When CaMoO3 in Pnma (double counting: following, kelvin: 600) is calculated with PBEsol+DMFT at 600 K, paramagnetic, the band gap of the paramagnetic state from DMFT is 0.0 eV, the effective mass enhancement from dynamical mean-field theory is 2.4, the Sommerfeld parameter γ per f.u. in dynamical mean-field theory (DMFT) is 21.3 mJ/(mol K²), the largest PM-state long-lived site magnetic moment along one axis calculated with DMFT is 1.2 μ_B and the max. local √⟨m_z²⟩ (DMFT) is 1.97 μ_B.
We ran PBEsol+DMFT at 600 K, paramagnetic on layered perovskite Sr2VO4 (double counting: following, kelvin: 600) and found that its band gap of the paramagnetic state from DMFT is 0.0 eV, its effective mass enhancement from dynamical mean-field theory is 2.2, its Sommerfeld parameter γ per f.u. in dynamical mean-field theory (DMFT) is 33.9 mJ/(mol K²), its largest PM-state long-lived site magnetic moment along one axis calculated with DMFT is 0.7 μ_B and its max. local √⟨m_z²⟩ (DMFT) is 1.58 μ_B. Experimentally, Sr2VO4 (I4/mmm) has a band gap of 0.2 eV (film, optical conductivity).
When Na3Fe2N4 in Pnma, #62 (double counting: following, kelvin: 600) is calculated with PBEsol+DMFT at 600 K, paramagnetic, the band gap of the paramagnetic state from DMFT is 0.0 eV, the effective mass enhancement from dynamical mean-field theory is 1.4, the Sommerfeld parameter γ per f.u. in dynamical mean-field theory (DMFT) is 20.5 mJ/(mol K²), the largest PM-state long-lived site magnetic moment along one axis calculated with DMFT is 0.5 μ_B and the max. local √⟨m_z²⟩ (DMFT) is 1.82 μ_B.
When YRh2O6 in P-31m, #162 (double counting: following, kelvin: 600) is calculated with PBEsol+DMFT at 600 K, paramagnetic, the band gap of the paramagnetic state from DMFT is 0.0 eV, the effective mass enhancement from dynamical mean-field theory is 1.6, the Sommerfeld parameter γ per f.u. in dynamical mean-field theory (DMFT) is 66.5 mJ/(mol K²), the largest PM-state long-lived site magnetic moment along one axis calculated with DMFT is 0.6 μ_B and the max. local √⟨m_z²⟩ (DMFT) is 1.51 μ_B.
We ran PBEsol+DMFT at 600 K with a fixed double counting, paramagnetic on Sc4Fe2PdHg in R-3m, #166 (double counting: fixed, kelvin: 600) and found that its band gap of the paramagnetic state from DMFT is 0.0 eV, its effective mass enhancement from dynamical mean-field theory is 1.5, its Sommerfeld parameter γ per f.u. in dynamical mean-field theory (DMFT) is 27.3 mJ/(mol K²), its largest PM-state long-lived site magnetic moment along one axis calculated with DMFT is 0.7 μ_B and its max. local √⟨m_z²⟩ (DMFT) is 1.87 μ_B.
We ran PBEsol+DMFT at 600 K with a fixed double counting, paramagnetic on TaMnSi in P-62m, #189 (double counting: fixed, kelvin: 600) and found that its band gap of the paramagnetic state from DMFT is 0.0 eV, its effective mass enhancement from dynamical mean-field theory is 2.4, its Sommerfeld parameter γ per f.u. in dynamical mean-field theory (DMFT) is 19.1 mJ/(mol K²), its largest PM-state long-lived site magnetic moment along one axis calculated with DMFT is 1.2 μ_B and its max. local √⟨m_z²⟩ (DMFT) is 2.25 μ_B.
We ran PBEsol+DMFT at 600 K with a fixed double counting, paramagnetic on CoFeS4 in P21/c, #14 (double counting: fixed, kelvin: 600) and found that its band gap of the paramagnetic state from DMFT is 0.0 eV, its effective mass enhancement from dynamical mean-field theory is 2.5, its Sommerfeld parameter γ per f.u. in dynamical mean-field theory (DMFT) is 30.4 mJ/(mol K²), its largest PM-state long-lived site magnetic moment along one axis calculated with DMFT is 0.9 μ_B and its max. local √⟨m_z²⟩ (DMFT) is 1.53 μ_B.
When Ti4MnBeSi2 in I4/mcm, #140 (double counting: fixed, kelvin: 600) is calculated with PBEsol+DMFT at 600 K with a fixed double counting, paramagnetic, the band gap of the paramagnetic state from DMFT is 0.0 eV, the effective mass enhancement from dynamical mean-field theory is 1.4, the Sommerfeld parameter γ per f.u. in dynamical mean-field theory (DMFT) is 23.5 mJ/(mol K²), the largest PM-state long-lived site magnetic moment along one axis calculated with DMFT is 0.9 μ_B and the max. local √⟨m_z²⟩ (DMFT) is 2.23 μ_B.
We ran PBEsol+DMFT at 600 K with a fixed double counting, paramagnetic on CoNiSb2 in P-3m1, #164 (double counting: fixed, kelvin: 600) and found that its band gap of the paramagnetic state from DMFT is 0.0 eV, its effective mass enhancement from dynamical mean-field theory is 1.3, its Sommerfeld parameter γ per f.u. in dynamical mean-field theory (DMFT) is 6.7 mJ/(mol K²), its largest PM-state long-lived site magnetic moment along one axis calculated with DMFT is 0.1 μ_B and its max. local √⟨m_z²⟩ (DMFT) is 1.34 μ_B.
When Sr2CrRuO6 in R-3 (double counting: following, kelvin: 600) is calculated with PBEsol+DMFT at 600 K, paramagnetic, the band gap of the paramagnetic state from DMFT is 1.2 eV, the largest PM-state long-lived site magnetic moment along one axis calculated with DMFT is 2.8 μ_B and the max. local √⟨m_z²⟩ (DMFT) is 3.01 μ_B.
When NaFeP in P4/nmm (double counting: fixed, kelvin: 600) is calculated with PBEsol+DMFT at 600 K with a fixed double counting, paramagnetic, the band gap of the paramagnetic state from DMFT is 0.0 eV, the effective mass enhancement from dynamical mean-field theory is 1.9, the Sommerfeld parameter γ per f.u. in dynamical mean-field theory (DMFT) is 7.0 mJ/(mol K²), the largest PM-state long-lived site magnetic moment along one axis calculated with DMFT is 0.7 μ_B and the max. local √⟨m_z²⟩ (DMFT) is 1.96 μ_B.
When CoFeSe4 in P2/m, #10 (double counting: fixed, kelvin: 600) is calculated with PBEsol+DMFT at 600 K with a fixed double counting, paramagnetic, the band gap of the paramagnetic state from DMFT is 0.0 eV, the effective mass enhancement from dynamical mean-field theory is 2.0, the Sommerfeld parameter γ per f.u. in dynamical mean-field theory (DMFT) is 19.2 mJ/(mol K²), the largest PM-state long-lived site magnetic moment along one axis calculated with DMFT is 0.7 μ_B and the max. local √⟨m_z²⟩ (DMFT) is 1.58 μ_B.
When cobalt distannide in I4/mcm, #140 (double counting: fixed, kelvin: 600) is calculated with PBEsol+DMFT at 600 K with a fixed double counting, paramagnetic, the band gap of the paramagnetic state from DMFT is 0.0 eV, the effective mass enhancement from dynamical mean-field theory is 1.4, the Sommerfeld parameter γ per f.u. in dynamical mean-field theory (DMFT) is 5.2 mJ/(mol K²), the largest PM-state long-lived site magnetic moment along one axis calculated with DMFT is 0.2 μ_B and the max. local √⟨m_z²⟩ (DMFT) is 1.40 μ_B.
When CrBO3 in R-3c (u: 5.7, j: 0.4, double counting: following, kelvin: 600) is calculated with PBEsol+DMFT at 600 K with U = 5.7 eV and J = 0.4 eV, paramagnetic, the band gap of the paramagnetic state from DMFT is 2.8 eV, the largest PM-state long-lived site magnetic moment along one axis calculated with DMFT is 2.9 μ_B and the max. local √⟨m_z²⟩ (DMFT) is 3.03 μ_B.
When Li2Fe3Ni9Si4P3 in P-6, #174 (double counting: fixed, kelvin: 300) is calculated with PBEsol+DMFT at 300 K with a fixed double counting, paramagnetic, the band gap of the paramagnetic state from DMFT is 0.0 eV, the effective mass enhancement from dynamical mean-field theory is 2.5, the Sommerfeld parameter γ per f.u. in dynamical mean-field theory (DMFT) is 97.6 mJ/(mol K²), the largest PM-state long-lived site magnetic moment along one axis calculated with DMFT is 0.9 μ_B and the max. local √⟨m_z²⟩ (DMFT) is 1.97 μ_B.
When rutile MnF2 in P42/mnm (double counting: following, kelvin: 600) is calculated with PBEsol+DMFT at 600 K, paramagnetic, the band gap of the paramagnetic state from DMFT is 5.9 eV, the largest PM-state long-lived site magnetic moment along one axis calculated with DMFT is 4.9 μ_B and the max. local √⟨m_z²⟩ (DMFT) is 4.93 μ_B. As measured, MnF2 (rutile, P42/mnm) has a band gap of 9.0 eV.
When VO2 in Pbcn (double counting: fixed, kelvin: 600) is calculated with PBEsol+DMFT at 600 K with a fixed double counting, paramagnetic, the band gap of the paramagnetic state from DMFT is 0.0 eV, the effective mass enhancement from dynamical mean-field theory is 2.0, the Sommerfeld parameter γ per f.u. in dynamical mean-field theory (DMFT) is 15.6 mJ/(mol K²), the largest PM-state long-lived site magnetic moment along one axis calculated with DMFT is 0.6 μ_B and the max. local √⟨m_z²⟩ (DMFT) is 1.62 μ_B. Measurements on VO2 (monoclinic M) find a band gap of 0.7 eV (approximate, insulating low-temperature phase).
We ran PBEsol+DMFT at 600 K with a fixed double counting, paramagnetic on LiFeCoGe in F-43m, #216 (double counting: fixed, kelvin: 600) and found that its band gap of the paramagnetic state from DMFT is 0.0 eV, its largest PM-state long-lived site magnetic moment along one axis calculated with DMFT is 2.4 μ_B and its max. local √⟨m_z²⟩ (DMFT) is 2.61 μ_B.
We ran PBEsol+DMFT at 600 K, paramagnetic on TiTaO4 in Cmmm, #65 (double counting: following, kelvin: 600) and found that its band gap of the paramagnetic state from DMFT is 0.0 eV, its effective mass enhancement from dynamical mean-field theory is 4.4, its Sommerfeld parameter γ per f.u. in dynamical mean-field theory (DMFT) is 59.2 mJ/(mol K²), its largest PM-state long-lived site magnetic moment along one axis calculated with DMFT is 0.8 μ_B and its max. local √⟨m_z²⟩ (DMFT) is 1.33 μ_B.
When antiperovskite Fe3PdN (double counting: fixed, kelvin: 600) is calculated with PBEsol+DMFT at 600 K with a fixed double counting, paramagnetic, the band gap of the paramagnetic state from DMFT is 0.0 eV, the effective mass enhancement from dynamical mean-field theory is 4.7, the Sommerfeld parameter γ per f.u. in dynamical mean-field theory (DMFT) is 120.6 mJ/(mol K²), the largest PM-state long-lived site magnetic moment along one axis calculated with DMFT is 2.1 μ_B and the max. local √⟨m_z²⟩ (DMFT) is 2.55 μ_B.
When Mn3Cu3SiAs2 in P-62m (double counting: fixed, kelvin: 600) is calculated with PBEsol+DMFT at 600 K with a fixed double counting, paramagnetic, the band gap of the paramagnetic state from DMFT is 0.0 eV, the largest PM-state long-lived site magnetic moment along one axis calculated with DMFT is 3.4 μ_B and the max. local √⟨m_z²⟩ (DMFT) is 3.60 μ_B.
We ran PBEsol+DMFT at 600 K with a fixed double counting, paramagnetic on KTiSe2 in R-3m, #166 (double counting: fixed, kelvin: 600) and found that its band gap of the paramagnetic state from DMFT is 0.0 eV, its effective mass enhancement from dynamical mean-field theory is 1.7, its Sommerfeld parameter γ per f.u. in dynamical mean-field theory (DMFT) is 18.6 mJ/(mol K²), its largest PM-state long-lived site magnetic moment along one axis calculated with DMFT is 0.6 μ_B and its max. local √⟨m_z²⟩ (DMFT) is 1.58 μ_B.
We ran PBEsol+DMFT at 600 K with a fixed double counting, paramagnetic on antiperovskite Mn3IrN (double counting: fixed, kelvin: 600) and found that its band gap of the paramagnetic state from DMFT is 0.0 eV, its largest PM-state long-lived site magnetic moment along one axis calculated with DMFT is 3.2 μ_B and its max. local √⟨m_z²⟩ (DMFT) is 3.48 μ_B.
We ran PBEsol+DMFT at 600 K with a fixed double counting, paramagnetic on Heusler Co2VGa (double counting: fixed, kelvin: 600) and found that its band gap of the paramagnetic state from DMFT is 0.0 eV, its effective mass enhancement from dynamical mean-field theory is 2.0, its Sommerfeld parameter γ per f.u. in dynamical mean-field theory (DMFT) is 38.2 mJ/(mol K²), its largest PM-state long-lived site magnetic moment along one axis calculated with DMFT is 0.6 μ_B and its max. local √⟨m_z²⟩ (DMFT) is 1.83 μ_B.
We ran PBEsol+DMFT at 600 K with a fixed double counting, paramagnetic on BaCoN in Pnma, #62 (double counting: fixed, kelvin: 600) and found that its band gap of the paramagnetic state from DMFT is 0.0 eV, its largest PM-state long-lived site magnetic moment along one axis calculated with DMFT is 1.4 μ_B and its max. local √⟨m_z²⟩ (DMFT) is 1.76 μ_B.
We ran PBEsol+DMFT at 600 K with a fixed double counting, paramagnetic on AgV2S4 in I41/amd, #141 (double counting: fixed, kelvin: 600) and found that its band gap of the paramagnetic state from DMFT is 0.0 eV, its effective mass enhancement from dynamical mean-field theory is 2.8, its Sommerfeld parameter γ per f.u. in dynamical mean-field theory (DMFT) is 62.7 mJ/(mol K²), its largest PM-state long-lived site magnetic moment along one axis calculated with DMFT is 1.5 μ_B and its max. local √⟨m_z²⟩ (DMFT) is 2.17 μ_B.
When CaMnO2 in R-3m, #166 (double counting: following, kelvin: 600) is calculated with PBEsol+DMFT at 600 K with no U on the anions, paramagnetic, the band gap of the paramagnetic state from DMFT is 2.7 eV, the largest PM-state long-lived site magnetic moment along one axis calculated with DMFT is 4.8 μ_B and the max. local √⟨m_z²⟩ (DMFT) is 4.82 μ_B.
When sodium ferrite in I-42d, #122 (double counting: following, kelvin: 600) is calculated with PBEsol+DMFT at 600 K, paramagnetic, the band gap of the paramagnetic state from DMFT is 3.9 eV, the largest PM-state long-lived site magnetic moment along one axis calculated with DMFT is 4.7 μ_B and the max. local √⟨m_z²⟩ (DMFT) is 4.69 μ_B.
We ran PBEsol+DMFT at 600 K with J = 0.85 eV and a fixed double counting, paramagnetic on 1T-vanadium disulfide (j: 0.85, double counting: fixed, kelvin: 600) and found that its band gap of the paramagnetic state from DMFT is 0.0 eV, its effective mass enhancement from dynamical mean-field theory is 1.7, its Sommerfeld parameter γ per f.u. in dynamical mean-field theory (DMFT) is 12.7 mJ/(mol K²), its largest PM-state long-lived site magnetic moment along one axis calculated with DMFT is 0.7 μ_B and its max. local √⟨m_z²⟩ (DMFT) is 1.98 μ_B.
When MnCo2 in I4/mmm (double counting: fixed, kelvin: 600) is calculated with PBEsol+DMFT at 600 K with a fixed double counting, paramagnetic, the band gap of the paramagnetic state from DMFT is 0.0 eV, the largest PM-state long-lived site magnetic moment along one axis calculated with DMFT is 3.4 μ_B and the max. local √⟨m_z²⟩ (DMFT) is 3.59 μ_B.
When Zr10Fe10Si10H9 in P-4, #81 (double counting: fixed, kelvin: 600) is calculated with PBEsol+DMFT at 600 K with a fixed double counting, paramagnetic, the band gap of the paramagnetic state from DMFT is 0.0 eV, the effective mass enhancement from dynamical mean-field theory is 1.4, the Sommerfeld parameter γ per f.u. in dynamical mean-field theory (DMFT) is 91.6 mJ/(mol K²), the largest PM-state long-lived site magnetic moment along one axis calculated with DMFT is 0.5 μ_B and the max. local √⟨m_z²⟩ (DMFT) is 1.74 μ_B.
We ran PBEsol+DMFT at 600 K with a fixed double counting, paramagnetic on Ni3O4 in Fd-3m (double counting: fixed, kelvin: 600) and found that its band gap of the paramagnetic state from DMFT is 0.0 eV, its effective mass enhancement from dynamical mean-field theory is 3.3, its Sommerfeld parameter γ per f.u. in dynamical mean-field theory (DMFT) is 23.6 mJ/(mol K²), its largest PM-state long-lived site magnetic moment along one axis calculated with DMFT is 1.2 μ_B and its max. local √⟨m_z²⟩ (DMFT) is 1.69 μ_B.